Computed values

[r²SCAN] GaAl5N3As3 in P3m1, Se atom occupying an As lattice site (next to 4 Al), 1 in every 12 substituted: density of states within about 0.4 eV of the Fermi level = 0.069 states/eV per atom
[MS2] β-LiAl in Fd-3m: density of states within about 0.4 eV of the Fermi level = 0.121 states/eV per atom
[GGA-PBE] CoNiSi4 in P4/mmm, neutral Si-on-Co antisite defect, periodic cell with 24 atoms: density of states within about 0.4 eV of the Fermi level = 0.271 states/eV per atom
[GGA-PBE] AuIn2 in Fm-3m, Ag substituting for Au, 25% Ag: density of states within about 0.4 eV of the Fermi level = 0.373 states/eV per atom
[GGA-PBE] delta3-MoN: density of states within about 0.4 eV of the Fermi level = 0.406 states/eV per atom
[rev-vdW-DF2] Ta5NbN6 in Pm, neutral Nb-on-Ta antisite defect (site 3 of 5), periodic cell with 24 atoms (remark: doubtful): density of states within about 0.4 eV of the Fermi level = 0.117 states/eV per atom
[LDA] hexagonal close-packed Zr, neutral Zr self-interstitial, periodic cell with 36 atoms: density of states within about 0.4 eV of the Fermi level = 1.132 states/eV per atom
[r²SCAN] ordered W0.5Mo0.5Si2 in Cmmm: density of states within about 0.4 eV of the Fermi level = 0.096 states/eV per atom
[GGA-PBEsol] LiMnAs in P4/nmm: density of states within about 0.4 eV of the Fermi level = 0.209 states/eV per atom, largest spin moment on one atom = 3.313 μB [experiment: ordered moment = 3.72 μB (for Mn, at 1.6 K, by neutron diffraction, on a powder)]
[LDA] PdPtSTe in Pmm2, Sb atom occupying a Te lattice site, 25% Sb doping: density of states within about 0.4 eV of the Fermi level = 0.391 states/eV per atom
[GGA-PBE] ordered Cs0.5K0.5Na4Ba in P3m1: density of states within about 0.4 eV of the Fermi level = 0.753 states/eV per atom
[r²SCAN] ordered Ge0.5Si4.5C in Cm, In atom occupying a Si lattice site (site 4 of 9), 1 in every 18 substituted: density of states within about 0.4 eV of the Fermi level = 0.165 states/eV per atom
[LDA] CuO in P42/mmc, N atom occupying an O lattice site, 1 in every 16 substituted: density of states within about 0.4 eV of the Fermi level = 0.534 states/eV per atom
[GGA-PBEsol] TaSiC2 in P3m1, neutral Si-site vacancy (site 4 of 4), periodic cell with 48 atoms: density of states within about 0.4 eV of the Fermi level = 0.326 states/eV per atom
[r²SCAN+rVV10] A15 Cr3Si: density of states within about 0.4 eV of the Fermi level = 0.642 states/eV per atom
[GGA-PBE] Zr2NbMn8Al in P3m1: density of states within about 0.4 eV of the Fermi level = 1.244 states/eV per atom, spin polarisation near the Fermi level = 2.45 %, largest spin moment on one atom = 1.309 μB, energy of mixing from Zr3Mn8Al and Nb3Mn8Al in the P3m1 structure = 3.940 meV/atom